{"compound": "potassium dititanate (K₂Ti₂O₅)", "space_group": "No. 12", "method": "HSE06, on the structure from r2SCAN", "HSE06 electronic dielectric constant": 3.16}
{"compound": "B₃Ba₂C₃MgN₃O₉", "space_group": "No. 146", "method": "HSE", "magnetic moment per atom [Bohr magnetons per atom]": 0.00}
{"compound": "hexagonal Bi₂Ge₂Te₅", "method": "rev-vdW-DF2", "E_f [eV/atom]": -0.16, "measured": "formation enthalpy -210 kJ/mol (powder, 298 K, EMF of concentration cells)"}
{"compound": "BeLa₂O₆Si(111) surface", "space_group": "No. 225", "method": "r²SCAN", "specific surface energy [J m-2]": 0.98}